Computed values

Q: What does r²SCAN+U give for double perovskite Ba2NiMoO6?
A: The calculated band-gap energy is 2.76 eV.

Task: estimate the HSE06 result for AlSbO3 [R-3, #148].
Answer: calculated band-gap energy 3.86 eV

Task: estimate the G0W0 with spin-orbit coupling result for Ga4TeSe3 [P63mc].
Answer: calculated band-gap energy 1.52 eV

Q: What does HSE06 give for YGa3N4 [Cm, #8]?
A: The calculated band-gap energy is 2.55 eV.

Q: What does PBE0 give for AgZn7Hf8F48 [P-1, #2]?
A: The calculated band-gap energy is 3.70 eV.

Q: What does HSE06 give for BaNdEuNbO6 [P-1] (remark: 4f levels left out)?
A: The calculated band-gap energy is 1.70 eV.

Experimentally, TaGe2 (C40, P6222) has a band gap of 0 eV (a metal, no gap).
Task: estimate the HSE06 result for TaGe2 (tantalum digermanide) [Pnma, #62].
Answer: calculated band-gap energy 0.00 eV

Q: What does r²SCAN+U give for CuMnVO4 [Cmcm]?
A: The calculated band-gap energy is 1.25 eV.

Task: estimate the HSE06 result for In2GeSe4 [C2/m, #12].
Answer: calculated band-gap energy 0.58 eV

Q: What does r²SCANh give for Zn8Ge8Te7SeO48 [P312]?
A: The calculated band-gap energy is 3.74 eV.

When Y3GaO6 (Cmc21) is measured, the band gap is 5.49 eV (powder, UV-visible absorption).
Q: What does HSE06 give for Y3GaO6 [Cmc21, #36]?
A: The calculated band-gap energy is 5.47 eV.

Q: What does HSE06 give for CsTbS2 [P63/mmc, #194] (remark: 4f levels left out)?
A: The calculated band-gap energy is 3.10 eV.

Q: What does HSE06 give for Ba2ZnUO6 [Fm-3m]?
A: The calculated band-gap energy is 3.62 eV.

Q: What does HSE06 give for RbBa2As5 [Cmc21, #36]?
A: The calculated band-gap energy is 0.87 eV.

Q: What does GW (G0W0 from r²SCAN) give for Lu15InO16Se8 [Cm, #8] (start: r²SCAN)?
A: The calculated band-gap energy is 3.01 eV.

Q: What does HSE06 give for CsBa3Ga5Se10Cl2 [P1, #1]?
A: The calculated band-gap energy is 3.37 eV.

Q: What does r²SCAN+rVV10 give for Ba2Mg2P3 [C2/m]?
A: The calculated band-gap energy is 0.56 eV.

Task: estimate the r²SCAN result for Ca2Bi [I4/mmm, #139].
Answer: calculated band-gap energy 0.16 eV

Task: estimate the HSE06 result for BeAl2SiP4 [I-42m, #121].
Answer: calculated band-gap energy 2.01 eV

Q: What does DD-r²SCANH with spin-orbit coupling give for Ba3GaN3 [P63/m, #176]?
A: The calculated band-gap energy is 1.37 eV.

Q: What does an optimally tuned hybrid with spin-orbit coupling give for Cs2AgNbS4 [Fddd, #70]?
A: The calculated band-gap energy is 3.96 eV.

Q: What does r²SCANh give for HgZn8Fe3(PO4)8 [P-1, #2]?
A: The calculated band-gap energy is 2.23 eV.

Task: estimate the PBE0 result for Ag2CuCoO4 [P2/m, #10].
Answer: calculated band-gap energy 1.51 eV

Task: estimate the HSE06 result for Cu16Cd8HfSn7Te32 [I-42m].
Answer: calculated band-gap energy 0.80 eV

Task: estimate the r²SCAN+U result for TaVO5 [C2/c, #15].
Answer: calculated band-gap energy 2.72 eV

Q: What does HSE06 give for Ir2GaB [Cmcm, #63]?
A: The calculated band-gap energy is 0.00 eV.

Q: What does r²SCAN+U+rVV10 give for Ca2Fe7O11 [C2/m, #12]?
A: The calculated band-gap energy is 1.03 eV.

Q: What does HSE06 give for Sr2CdAs2 [Cmc21, #36]?
A: The calculated band-gap energy is 1.25 eV.

Q: What does G0W0 with spin-orbit coupling give for ordered Cd0.2Zn0.8Te [I-4, #82]?
A: The calculated band-gap energy is 2.09 eV.

Task: estimate the DD-r²SCANH with spin-orbit coupling result for elpasolite-type (NH4)2NaInF6.
Answer: calculated band-gap energy 11.23 eV

Task: estimate the DD-r²SCANH with spin-orbit coupling result for RbNaS2O7 [P-1].
Answer: calculated band-gap energy 10.46 eV

Task: estimate the r²SCAN result for Mg8Pd40BiSb7 [I4/mmm, #139].
Answer: calculated band-gap energy 0.00 eV